Simulation summary

Crystal & Symmetry & System & Theory & Remark & Result & measured \\
\hline
InGaN$_2$ & P3m1, No. 156 & uniaxial [11$\bar{2}$0] strain of -1% & DFT-PBEsol & - & volume 13 Å³/atom & - \\
Zn$_5$Hg$_2$SeTe$_6$ & Imm2, No. 44 & - & DFT-HSE06 & - & calculated band gap E$_g$ 1.3 eV & - \\
V$_2$W$_3$N$_5$ & P$\bar{6}$m2, No. 187 & uniaxial [0001] strain of +2.4% & DFT-PBE & - & electronic DOS in a window of about ±0.2 eV centered on the Fermi energy 0.371 states/eV per atom; elastic strain energy 11.19 meV atom⁻¹; uniaxial stress σ (positive in tension) 15.43 GPa & - \\
Sc$_2$AlP$_3$ & P$\bar{6}$m2, No. 187 & external pressure of 7.5 GPa & DFT-r2SCAN & - & electronic DOS in a window of about ±0.2 eV centered on the Fermi energy 0.159 states/eV per atom & - \\
Ta$_2$V$_3$C$_5$ & P$\bar{6}$m2, No. 187 & - & DFT-PBEsol & - & electronic DOS in a window of about ±0.2 eV centered on the Fermi energy 0.959 states/eV per atom & - \\
HfZr3C4 & Pm-3m & - & PET-OMat-S (machine-learned potential) & - & v$_L$ (polycrystal) 7.367 km/s; aggregate shear-wave velocity V$_S$ 4.446 km/s; elastic Debye temperature θ$_D$ 623.7 K & - \\
10H-ZnS & P63mc & -0.8% biaxial strain in the (0001) plane & DFT-r2SCAN & - & calculated minimum direct energy gap 2.753 eV & unstrained ZnS (sphalerite, F-43m): band gap = 3.6 eV \\
InAuO & Cmme, No. 67 & external pressure of 3 GPa & DFT-r2SCAN & - & electronic DOS in a window of about ±0.2 eV centered on the Fermi energy 0.091 states/eV per atom & - \\
In4Te2SeS & P3m1 & - & PBE+D3(BJ) & - & volume 31 Å³/atom & - \\
SrPtGe$_3$ & I4mm, No. 107 & - & DFT-PBEsol & - & calculated band gap E$_g$ 0.0 eV & band gap = 0 eV (BaNiSn3 type, a metal, no gap) \\
Cs$_2$TlFeF$_6$ & Fm$\bar{3}$m, No. 225 & - & WC & - & total magnetic moment per atom 0.5 Bohr magnetons per atom & - \\
Al$_4$TeSe$_2$S & P3m1, No. 156 & - & SevenNet-0+D3(BJ) (machine-learned potential) & - & C44 8.63 GPa & - \\
fcc Ir & Fm-3m & - & optB88-vdW & - & calculated band gap E$_g$ 0.0 eV & band gap = 0 eV (fcc, a metal, no gap) \\
tetragonal perovskite lead titanate & - & -3.6% biaxial strain parallel to (001) & DFT-PBE & doubtful: it relaxed to a cell whose proportions differ from the given one's by over 8% & elastic strain energy 20.62 meV atom⁻¹; average in-plane stress (tensile positive) -6.660 GPa & - \\
NaLiLa$_2$Sn$_4$O$_{12}$ & Pm, No. 6 & - & MACE-MPA-0 (machine-learned potential) & - & lowest optical phonon frequency at Γ (imaginary shown as negative) 95.74 cm^-1 & - \\
WSTe & P1, No. 1 & - & HSE06+D3(BJ) & - & calculated band gap E$_g$ 1.3 eV & - \\
GeSSe & P3m1, No. 156 & uniaxial [11$\bar{2}$0] strain of +2% & PBE+D3(BJ) & - & calculated band gap E$_g$ 0.0 eV & - \\
In$_2$GaAsSb$_2$ & P3m1, No. 156 & uniaxial [1$\bar{1}$00] strain of -1% & DFT-PBE & - & lowest optical phonon frequency at Γ (imaginary shown as negative) 33.58 cm^-1 & - \\
Ti$_2$VCN$_2$ & P$\bar{3}$m1, No. 164 & uniaxial [0001] strain of +1.6% & DFT-PBEsol & doubtful & electronic DOS in a window of about ±0.2 eV centered on the Fermi energy 0.485 states/eV per atom & - \\
rutile-type zirconia & - & - & DFT-PBE & - & unit-cell parameter a 4.903 Å; c-axis length 3.266 Å; calculated density 5.212 g/cm^3; mean nearest-neighbour distance 2.117 Å; smallest first-neighbour distance of oxygen 2.117 Å; maximum first-shell O–neighbour separation r$_{max}$ 2.120 Å & ZrO2 (phase not stated): density = 5.89 g/cm³ \\
SiGe5N8 & Pm & +2.4% biaxial strain in the (001) plane & DFT-PBEsol & - & unit-cell parameter a 8.199 Å; unit-cell parameter b 3.141 Å; c-axis length 7.948 Å; calculated density 4.763 g/cm^3; mean nearest-neighbour distance 1.829 Å; smallest first-neighbour distance of silicon 1.744 Å & - \\
RuRhCo2 & P3m1 & - & DFT (LDA) & - & total magnetic moment per atom 0.7 Bohr magnetons per atom & - \\
BiSbSTe2 & R3m & - & PBE+D3(BJ) & - & reciprocal of the direction-averaged inverse hole effective mass 0.165 mₑ; arithmetic mean of the Voigt and Reuss shear moduli 23.92 GPa; Young's modulus (Voigt–Reuss–Hill average) 59.87 GPa; C11 80.78 GPa; C12 26.03 GPa & - \\
Cu$_2$NiSn & Pm, No. 6 & uniaxial [100] strain of +1% & DFT-r2SCAN & - & electronic DOS in a window of about ±0.2 eV centered on the Fermi energy 0.423 states/eV per atom & - \\
MoRe$_2$O$_9$ & P4/mmm, No. 123 & +2% (100) biaxial strain, out-of-plane dimension fixed & DFT-PBEsol & - & average in-plane stress (tensile positive) 11.93 GPa & - \\
vanadium sesquioxide & Ia$\bar{3}$, No. 206 & - & SevenNet-l3i5 (machine-learned potential) & - & volume 11 Å³/atom & V2O3 (R-3c): volume = 9.88 Å³/atom (diffraction) \\
InScN$_2$ & P3m1, No. 156 & external pressure of 9 GPa & GW (G0W0@PBE) & - & calculated band gap E$_g$ 1.1 eV & - \\
MgZn$_2$Se$_3$ & Imm2, No. 44 & - & DFT (LDA) & without LO-TO splitting & highest-frequency Γ mode without LO–TO splitting 302 cm^-1 & - \\
AuPdIn & P6$_3$/mmc, No. 194 & - & MACE-MPA-0 (machine-learned potential) & - & volume 18 Å³/atom & - \\
Ru$_2$CoNiSi$_8$ & Cm, No. 8 & - & DFT-PBEsol & - & smallest first-neighbour distance of silicon 2.255 Å; maximum first-shell Si–neighbour separation r$_{max}$ 2.823 Å & - \\
Ta$_3$VS$_{10}$ & Pmm2, No. 25 & external pressure of 4 GPa & optB88-vdW & - & calculated band gap E$_g$ 0.0 eV & - \\
Sc$_4$IrCuAl$_2$ & R$\bar{3}$m, No. 166 & +1% (0001) biaxial strain, out-of-plane dimension fixed & DFT-PBEsol & - & electronic DOS in a window of about ±0.2 eV centered on the Fermi energy 0.615 states/eV per atom & - \\